Simulation summary

Crystal & Space group & System & Method & Remark & Result & experiment \\
\hline
La2NP & R-3m & -3% biaxial strain in the (0001) plane & DFT (PBE) & - & unit-cell parameter a 3.867 Å; lattice constant c 20.40 Å; density ρ 6.088 g/cm³; average nearest-neighbor distance 2.749 Å; shortest P–neighbor distance in the first coordination shell 2.934 Å; longest P bond length in the first coordination shell 2.934 Å & - \\
KLi$_6$Sc & R$\bar{3}$m & - & DFT (PBEsol) & - & atomic volume 27.1 Å^3/atom & - \\
2H-AlP & - & - & DFT (PBE) & - & atomic volume 20.9 Å^3/atom & - \\
Cl$_3$I$_3$Ti$_2$ & Amm2 & ε_[100] = -1%, uniaxial & PBE+D3(BJ) & - & unit-cell parameter a 5.858 Å; b 11.62 Å; lattice constant c 6.893 Å; density ρ 4.124 g/cm³; average nearest-neighbor distance 2.546 Å; shortest Ti–neighbor distance in the first coordination shell 2.420 Å & - \\
InP & - & ε_[110] = -2.25%, uniaxial & GW (G₀W₀@LDA) & - & calculated E$_{gap}$ 1.16 eV & unstrained InP (zinc blende, F-43m): band gap = 1.34 eV (300 K) \\
As$_2$Cu$_2$O$_7$ & C2 & - & SevenNet-l3i5 (machine-learned potential) & not the ground state & G$_{VRH}$ 26.32 GPa; VRH-averaged elastic modulus E 68.25 GPa & - \\
Cu$_3$Se$_2$ & P4mm & - & WC & - & calculated E$_{gap}$ 0.00 eV & - \\
ZrO2 & P42/nmc & +1.5% uniaxial strain along [110], other dimensions held & rigid-ion Morse (force field) & doubtful & strain energy per atom 5.054 meV atom⁻¹; applied uniaxial stress (σ > 0 for tension) 9.703 GPa & - \\
ferrite (Fe) & - & biaxial ε$_∥$ = +3%, (001) plane & DFT (PBEsol) & - & atomic volume 11.3 Å^3/atom & unstrained Fe (Im-3m): volume = 11.64 Å³/atom (10 K, diffraction) \\
InPS$_2$Te$_2$ & C2 & biaxial ε$_∥$ = -3%, (001) plane & HSE06@PBE & - & calculated minimum direct energy gap 1.029 eV & - \\
BaEu$_2$Li$_4$Pb$_8$ & C2/m & - & PBE+U & - & formation enthalpy -0.36 eV atom⁻¹ & - \\
BiNaP$_2$Se$_6$ & P2$_1$ & - & PBE+D3(BJ) & doubtful: it includes the strain energy of another functional's geometry & formation enthalpy -0.35 eV atom⁻¹ & - \\
BC8 Ge & - & biaxial ε$_∥$ = +3%, (110) plane & DFT (PBEsol) & - & atomic volume 21.8 Å^3/atom & unstrained Ge (Fd-3m): volume = 22.64 Å³/atom (298 K, diffraction) \\
AlCuO$_6$Ti$_2$ & R3 & ε_[1$\bar{1}$00] = -2%, uniaxial & rigid-ion Morse (force field) & - & strain energy per atom 3.271 meV atom⁻¹; applied uniaxial stress (σ > 0 for tension) -5.663 GPa & - \\
BeF$_4$NaRb & P6$_3$ & - & HSE06@PBE & - & calculated minimum direct energy gap 8.535 eV & - \\
HfN$_4$Zr$_3$ & Cmmm & - & MACE-MPA-0 (machine-learned potential) & - & G$_{VRH}$ 129.2 GPa; VRH-averaged elastic modulus E 331.9 GPa; Hill-averaged Poisson ratio 0.284; aggregate compressional wave velocity V$_P$ 7.013 km s⁻¹; isotropic aggregate V$_S$ 3.849 km s⁻¹; Debye temperature (elastic) 556.5 K & - \\
PdSTe & P3m1 & - & DFT-LDA & doubtful & average Fermi velocity 5.304 10⁵ m/s & - \\
Ba$_2$NbO$_6$Zr & Fm$\bar{3}$m & - & DFT (PBEsol) & - & density ρ 6.515 g/cm³; average nearest-neighbor distance 2.214 Å; unit-cell parameter a 8.270 Å; average Nb-site bond length (6 nearest neighbors) 2.026 Å & - \\
Al2PAs & P-4m2 & +1.8% shear strain between [100] and [001] & DFT-LDA & - & strain energy per atom 1.268 meV atom⁻¹; shearing stress (τ) 1.069 GPa & - \\
WTaS2Se2 & P3m1 & - & vdW-DF2 & - & density of states at the Fermi level 0.480 states/eV per atom & - \\
AgSb$_3$V$_2$ & P$\bar{4}$m2 & - & r2SCAN meta-GGA & - & atomic volume 19.9 Å^3/atom & - \\
LaO$_6$Y$_3$ & R3 & under biaxial strain of +2.4% in the (0001) plane, other dimensions fixed & PET-OMat-S (machine-learned potential) & - & strain energy per atom 18.52 meV atom⁻¹; average in-plane normal stress (+ tensile, − compressive) 7.626 GPa & - \\
AlIn$_3$N$_4$ & P$\bar{4}$3m & - & DFT (PBE) & - & atomic volume 14.5 Å^3/atom & - \\
Ge$_4$PdPt$_2$Ru & Pm & - & DFT (PBEsol) & - & formation enthalpy -0.48 eV atom⁻¹ & - \\